{"formula": "orthorhombic IrO6WY", "sg": "Pna21", "xc": "r2SCAN", "ρ_calc [g/cm^3]": 8.74, "cohesive energy (E_coh) [eV atom⁻¹]": 6.38}
{"formula": "monoclinic MgS", "sg": "Cm", "xc": "r2SCAN", "ρ_calc [g/cm^3]": 2.57, "signed distance to the hull of all other phases (positive above) [meV atom⁻¹]": 51, "cohesive energy (E_coh) [eV atom⁻¹]": 3.96, "experimental value": "MgS (Fm-3m): cohesive energy 4.04 eV per atom (with the zero-point energy taken out); MgS (cubic, Fm-3m): density 2.68 g/cm³ (theoretical density)"}
{"formula": "rhombohedral Sb7Te", "sg": "R3m", "xc": "r2SCAN+rVV10", "ρ_calc [g/cm^3]": 6.68, "signed distance to the hull of all other phases (positive above) [meV atom⁻¹]": 47, "cohesive energy (E_coh) [eV atom⁻¹]": 2.74, "electronic DOS g(EF) [per eV per atom]": 0.38}
{"formula": "orthorhombic AlDyO3", "xc": "r2SCAN+rVV10", "ρ_calc [g/cm^3]": 7.83, "signed distance to the hull of all other phases (positive above) [meV atom⁻¹]": -26, "experimental value": "density 7.702 g/cm³ (perovskite, from unit-cell volume)"}
{"formula": "monoclinic CuKO21Si10", "sg": "P2/c", "xc": "r2SCAN+rVV10", "ρ_calc [g/cm^3]": 2.70, "signed distance to the hull of all other phases (positive above) [meV atom⁻¹]": 51, "cohesive energy (E_coh) [eV atom⁻¹]": 6.28}
{"formula": "hexagonal B10Nb2S2SnTi4", "sg": "P-6m2", "xc": "r2SCAN", "ρ_calc [g/cm^3]": 5.07, "signed distance to the hull of all other phases (positive above) [meV atom⁻¹]": 57, "cohesive energy (E_coh) [eV atom⁻¹]": 6.39, "electronic DOS g(EF) [per eV per atom]": 0.16}
{"formula": "hexagonal AsC3Ti4", "sg": "P63/mmc", "xc": "r2SCAN", "ρ_calc [g/cm^3]": 5.38, "cohesive energy (E_coh) [eV atom⁻¹]": 6.55, "electronic DOS g(EF) [per eV per atom]": 0.458}
{"formula": "AlWO4", "sg": "P-421m", "xc": "r2SCAN+U", "ρ_calc [g/cm^3]": 7.62, "signed distance to the hull of all other phases (positive above) [meV atom⁻¹]": 51, "experimental value": "AlWO4 (C2/m): density 7.69 g/cm³ (single crystal)"}
{"formula": "Sr4Sm4Ga3AlO16", "sg": "P-1", "xc": "rev-vdW-DF2", "ρ_calc [g/cm^3]": 6.63, "signed distance to the hull of all other phases (positive above) [meV atom⁻¹]": 25}
{"formula": "Cs2Hg3C22", "sg": "Cmmm", "xc": "r2SCAN", "ρ_calc [g/cm^3]": 4.92, "signed distance to the hull of all other phases (positive above) [meV atom⁻¹]": 30, "cohesive energy (E_coh) [eV atom⁻¹]": 6.34, "electronic DOS g(EF) [per eV per atom]": 0.20}
{"formula": "Ba8Sr7Hg(O2)16", "sg": "P1", "xc": "r2SCAN", "ρ_calc [g/cm^3]": 5.31, "signed distance to the hull of all other phases (positive above) [meV atom⁻¹]": 47, "cohesive energy (E_coh) [eV atom⁻¹]": 4.44}
{"formula": "tetragonal Co5Pt4", "sg": "I4/mmm", "xc": "r2SCAN", "ρ_calc [g/cm^3]": 15.18, "signed distance to the hull of all other phases (positive above) [meV atom⁻¹]": 21, "cohesive energy (E_coh) [eV atom⁻¹]": 5.26, "electronic DOS g(EF) [per eV per atom]": 0.66}
{"formula": "tetragonal SbScY", "sg": "P4/nmm", "xc": "r2SCAN", "ρ_calc [g/cm^3]": 5.51, "signed distance to the hull of all other phases (positive above) [meV atom⁻¹]": -49, "cohesive energy (E_coh) [eV atom⁻¹]": 4.58, "electronic DOS g(EF) [per eV per atom]": 0.63}
{"formula": "hexagonal AgC8CdLi2", "sg": "P-6m2", "xc": "r2SCAN", "ρ_calc [g/cm^3]": 3.72, "cohesive energy (E_coh) [eV atom⁻¹]": 5.65, "electronic DOS g(EF) [per eV per atom]": 0.257}
{"formula": "hexagonal B3CSc2", "sg": "P6/mmm", "xc": "PBEsol", "ρ_calc [g/cm^3]": 4.02, "signed distance to the hull of all other phases (positive above) [meV atom⁻¹]": -42, "electronic DOS g(EF) [per eV per atom]": 0.23}
{"formula": "tetragonal Ga4GeSb2Te", "sg": "I-42m", "xc": "r2SCAN+rVV10", "ρ_calc [g/cm^3]": 5.49, "signed distance to the hull of all other phases (positive above) [meV atom⁻¹]": 5, "cohesive energy (E_coh) [eV atom⁻¹]": 3.25}